Simulation summary

formula, symmetry, functional, result, expt.
PbLi₂GeS₃Se, Cc, GGA-PBEsol, harmonic mean of the directional hole effective masses 0.612 m_e; relative energy vs. the Cm ordering with 50% heteroatomic pairs 0.632 meV per atom, -
tantalum disulphide, P4₂/mnm, HSE06+D3(BJ), atomic volume 19.3 Å^3/atom, TaS2 (Fmm2): volume = 35.06 Å³/atom (diffraction)